## CsPS3 (Immm)
HISS results
calculated widest DOS gap near the Fermi level E_F: 3.527 eV
calculated electronic gap between occupied and empty levels: 3.527 eV

## hafnon (hafnium silicate)
r2SCANh results
calculated widest DOS gap near the Fermi level E_F: 7.004 eV
calculated electronic gap between occupied and empty levels: 7.004 eV
observed: HfSiO4 (amorphous): band gap 6.0 eV

## Sr₂CaSnTe₄ (strontium calcium tin telluride) (P2/m, #10)
HSE06 results
calculated widest DOS gap near the Fermi level E_F: 2.304 eV
calculated electronic gap between occupied and empty levels: 2.304 eV

## Na₂ZnO₂ (sodium zinc oxide) (P2₁/c, #14)
DD-RSH-CAM results
calculated widest DOS gap near the Fermi level E_F: 5.008 eV
calculated electronic gap between occupied and empty levels: 5.008 eV

## TiSn₃S₆Se₂ (C2, #5), neutral S on the Sn site (next to 4 S and 2 Se), 24-atom cell
RS-DDH results
calculated widest DOS gap near the Fermi level E_F: 1.027 eV
calculated electronic gap between occupied and empty levels: 1.027 eV

## In₆P₂As₃Sb (C2, #5), neutral As vacancy (site 2 of 3), 36-atom cell
HSE06 results
calculated widest DOS gap near the Fermi level E_F: 0.622 eV
calculated electronic gap between occupied and empty levels: 0.000 eV

## ordered Ga₀.₇₅Al₀.₂₅As (Pmm2, #25)
HSE06@PBE results
calculated widest DOS gap near the Fermi level E_F: 1.476 eV
calculated electronic gap between occupied and empty levels: 1.476 eV
observed: Ga0.75Al0.25As (alloy, F-43m): band gap 1.81 eV (film, 300 K, direct, reflectivity)

## ordered Rb₁.₅Na₀.₅RuO₄ (P-3m1, #164), N atom occupying an O lattice site (2-fold site), 1 in 24
HSE06 results
remark: doubtful
calculated widest DOS gap near the Fermi level E_F: 1.626 eV

## ordered Ga₀.₇₅Al₀.₂₅Sb (C222₁, #20)
MS1 results
calculated widest DOS gap near the Fermi level E_F: 0.512 eV
calculated electronic gap between occupied and empty levels: 0.512 eV

## ferroelectric lithium niobate, Ag atom occupying a Li lattice site, 1 in 8
PBEsol results
calculated widest DOS gap near the Fermi level E_F: 2.415 eV
calculated electronic gap between occupied and empty levels: 2.415 eV
observed: undoped LiNbO3 (R3c): band gap 3.95 eV (optical absorption)

## YScO3 (Pnma)
DD-RSH-CAM results
calculated widest DOS gap near the Fermi level E_F: 7.906 eV
calculated electronic gap between occupied and empty levels: 7.906 eV
observed: YScO3 (amorphous): band gap 6.0 eV (film)

## Ca10H10BrCl19 (P1)
HISS+SOC results
calculated widest DOS gap near the Fermi level E_F: 7.722 eV
calculated electronic gap between occupied and empty levels: 7.722 eV